compound, space group, case, theory, remark, result, lab value
MnVNP, Cc, -1.6% biaxial strain in the (001) plane, GGA-PBEsol, -, average volume per atom 10.6 Å³ per atom, -
ordered MoTe1.5S0.5, -, "two-dimensional crystal, +1.2% biaxial strain in its plane", r²SCAN+SOC, doubtful, electron affinity (EA) 3.91 eV, -
Cr4 Cu1 S8 V1, No. 216, -3% biaxial strain in the (001) plane, MACE-MPA-0 (machine-learned potential), not the ground state, average volume per atom 17.3 Å³ per atom, -
anatase titanium dioxide, No. 141, -1% biaxial strain in the (001) plane, GFN1-xTB (tight binding), -, E_strained − E_unstrained 1.400 meV atom⁻¹; mean in-plane stress σ∥ (positive = tensile) -2.186 GPa, -
Co9 Fe1, No. 187, at 3 GPa, DFT-LDA, -, magnetization M 1.60 μ_B/atom, -
Hg1 Se2 Te2 Zn3, No. 25, +1.5% uniaxial strain along [100], GGA-PBEsol, -, mh* (harmonic average over directions) 0.096 m0; E_strained − E_unstrained 1.029 meV atom⁻¹; axial stress under uniaxial loading (tensile positive) 0.877 GPa, -
C1 N3 Ti4, No. 166, "+1.5% biaxial strain in the (0001) plane, other dimensions held", GFN1-xTB (tight binding), -, E_strained − E_unstrained 7.659 meV atom⁻¹; mean in-plane stress σ∥ (positive = tensile) 7.889 GPa, -
O6 Pb2 Re1 Zn1, No. 225, -, GGA-PBEsol, doubtful, heat of formation -1.39 eV atom⁻¹, -
C1 Ge3, No. 156, -, PBE+D3, -, theoretical bandgap energy 0.00 eV, -
In6 S1 Se5, -, "two-dimensional crystal, -1% uniaxial strain along a shortest lattice vector", GGA-PBEsol, doubtful, electron affinity (EA) 4.37 eV, -
Pt5AgCu3Al3, P2/m, -1% biaxial strain in the (100) plane, EAM (force field), doubtful: it relaxed to a cell whose proportions differ from the given one's by over 8%, E_strained − E_unstrained 2.027 meV atom⁻¹; mean in-plane stress σ∥ (positive = tensile) -2.301 GPa, -
ordered ZrS1.25Se0.75, -, "two-dimensional crystal, +0.8% biaxial strain in its plane", GFN1-xTB (tight binding), -, "E_strained − E_unstrained 1.075 meV atom⁻¹; average in-plane stress σ2D (+ tensile, − compressive) 0.502 N/m", -
As1 Ge1 P1 Zn1, No. 156, -, PBEsol+D3(BJ), -, average volume per atom 20.6 Å³ per atom, -
InAlGa2N3P, Pm, -1% biaxial strain in the (001) plane, r²SCAN, -, a 5.572 angstrom; unit cell dimension b 3.395 angstrom; c-axis length 5.932 angstrom; ρ_calc 5.243 g cm⁻³; average nearest-neighbor distance 2.006 angstrom; min. In–1NN distance 2.113 angstrom, -
Al2 N1 P1, No. 160, +3% biaxial strain in the (0001) plane, DFT-LDA, -, average volume per atom 15.4 Å³ per atom, -
Ba1 Hf1 O6 Ti2, No. 123, at 16 GPa, r²SCAN, -, average volume per atom 11.0 Å³ per atom, -
hexagonal diamond (carbon), -, -2% biaxial strain in the (0001) plane, DFT-LDA, -, mh* (harmonic average over directions) 0.459 m0, "C (diamond, Fd-3m): hole mass 1.1 m_e (single crystal, effective mass from Hall data, natural p-type, Hall measurements)"
ordered Zr0.5Ti0.5O2, No. 141, +1% biaxial strain in the (100) plane, GGA-PBE, -, mh* (harmonic average over directions) 3.040 m0; E_strained − E_unstrained 2.533 meV atom⁻¹; mean in-plane stress σ∥ (positive = tensile) 3.222 GPa, -
Hf1 O6 W2, No. 5, -, SCAN, doubtful: it includes the strain energy of another functional's geometry, heat of formation -2.26 eV atom⁻¹, -
Hf1 La1 N1 O2, No. 51, at 6 GPa, GGA-PBEsol, -, average volume per atom 13.4 Å³ per atom, -
cubic aluminum arsenide, -, -1.5% biaxial strain in the (110) plane, HSE06@PBE, -, theoretical bandgap energy 1.89 eV, "unstrained AlAs (cubic, F-43m): band gap 2.16 eV (indirect)"
Ta2MoSi6, C222, -, PET-OMAD-S (machine-learned potential), without LO-TO splitting, highest phonon wavenumber at q = 0 (without LO–TO splitting) 411 1/cm, -
SbFeCTe, Pmn21, -, HSE, -, highest spin magnetic moment among all atomic sites 2.747 Bohr magnetons, -
V2ReRu, Fm-3m, -, MS2, -, density of states within about 0.2 eV of the Fermi energy 0.967 states/eV per atom, -
Fe2 O6 Pb1 Ti1, No. 146, -, GGA-PBE, -, heat of formation -1.70 eV atom⁻¹, -
PtAl2 (platinum dialuminide), No. 139, -3% biaxial strain in the (001) plane, PW91, without LO-TO splitting, highest phonon wavenumber at q = 0 (without LO–TO splitting) 428 1/cm, -
Cu7 Na1 O4, No. 12, -, r²SCAN, -, heat of formation -0.61 eV atom⁻¹, -
O8 V1 Zr3, No. 221, at 8 GPa, HSE, -, theoretical bandgap energy 0.00 eV, -
Bi1 Ni5 O8, No. 166, -, PBE+U, -, highest spin magnetic moment among all atomic sites 1.800 Bohr magnetons, -
B2 CoGa, Pm-3m, -, GGA-PBE, -, average volume per atom 12.0 Å³ per atom, volume 11.92 Å³/atom (diffraction)
Cu2 Ga1 O4 Sc1, No. 162, -, GGA-PBE, -, ρ_calc 5.205 g cm⁻³; average nearest-neighbor distance 1.909 angstrom; a 5.422 angstrom; c-axis length 11.50 angstrom, -
Pt1 S1 Sn1, No. 198, +2.25% shear strain between [110] and [001], GGA-PBEsol, -, theoretical minimum direct band gap 0.920 eV, -